Simulation summary

## CaB2SiO6 [R-3], +1% isotropic strain within the (11-20) plane
MACE-MPA-0 (machine-learned potential) results
volume: 9.8 Å³/atom

## RuPt3 [P4/mmm]
DFT-LDA results
volume: 14.3 Å³/atom

## strontium dioxide [C2/c], under an applied pressure of 7.5 GPa
vdW-DF results
volume: 13.9 Å³/atom
observed: SrO2 (I4/mmm) at ambient pressure: volume 13.76 Å³/atom (diffraction)

## Nb2Ni [P63/mmc]
DFT (PBEsol) results
volume: 15.2 Å³/atom

## CaYPt2 [P4/mmm]
DFT-LDA results
volume: 19.9 Å³/atom

## Zr3ZnIn2 [P4/mmm]
DFT (PBEsol) results
volume: 20.1 Å³/atom

## Cs2InBiCl6 [Fm-3m]
SevenNet-0+D3(BJ) (machine-learned potential) results
volume: 36.2 Å³/atom

## AuCu3 [I4/mmm]
AM05 results
volume: 12.8 Å³/atom
observed: AuCu3 (Pm-3m): volume 13.08 Å³/atom (diffraction)

## BaMgSn2Te4 [P2/m]
PET-OMAD-S (machine-learned potential) results
volume: 33.0 Å³/atom

## In2Al2P3As [Cmm2]
DFT-LDA results
volume: 22.9 Å³/atom

## Cd3Hg3Se5Te [P3m1]
DFT (PBEsol) results
volume: 29.4 Å³/atom

## Ir3ZnGa2 [P4/mmm]
HSE06 hybrid DFT results
volume: 13.7 Å³/atom

## tetragonal lead(II) titanate, +3% isotropic strain within the (110) plane
SCAN+rVV10 results
volume: 13.2 Å³/atom
observed: unstrained PbTiO3 (P4mm): volume 12.66 Å³/atom (90 K, diffraction)

## gold(II) fluoride [Cmce], uniaxially strained by +2% along [001]
r²SCAN+D3(BJ) results
volume: 15.2 Å³/atom

## ZrMoS2Te2 [P3m1]
SCAN+rVV10 results
volume: 23.8 Å³/atom

## Hf3TiN4 [P4/mmm]
DFT (PBEsol) results
volume: 11.0 Å³/atom

## CdSiN2 [I-42d]
r²SCAN+D3(BJ)-ATM results
volume: 11.7 Å³/atom

## L12 Pt3Ga [Pm-3m]
HSE06 hybrid DFT results
volume: 14.8 Å³/atom
observed: Pt3Ga (P4/mbm): volume 14.76 Å³/atom (diffraction)

## Bi2N [R-3m]
HSE06+D3(BJ) results
volume: 20.2 Å³/atom

## Y2Ni2Te [P-6m2]
HSE06 hybrid DFT results
volume: 22.2 Å³/atom

## YAlCO [R-3m]
r2SCAN meta-GGA results
volume: 13.4 Å³/atom

## Pt2Pd2Zn [C2/m]
r2SCAN meta-GGA results
volume: 14.8 Å³/atom

## MgGePAs [R3m]
DFT (PBEsol) results
volume: 23.8 Å³/atom

## GaGeSb [P-3m1]
r²SCAN+SOC results
volume: 27.0 Å³/atom

## Zn2SnSe4 [I-42m]
r²SCAN+D3(BJ) results
volume: 25.2 Å³/atom

## Li4OI2 [I4/mmm]
r2SCAN meta-GGA results
volume: 18.8 Å³/atom

## Ga2AlN2Sb [Cm]
N12 results
volume: 14.7 Å³/atom

## SbGaO3 [Pcca]
r2SCAN meta-GGA results
volume: 13.4 Å³/atom

## Fe2CoPt2Ni [P4mm]
EAM (force field) results
volume: 12.2 Å³/atom

## gallium(III) antimonide, +1% isotropic strain within the (001) plane
HSE06 hybrid DFT results
volume: 29.2 Å³/atom

## HfTiRh6 [P4/mmm]
r²SCAN+SOC results
volume: 14.5 Å³/atom

## Zn3InGaS6 [R3m]
MACE-MPA-0 (machine-learned potential) results
volume: 21.2 Å³/atom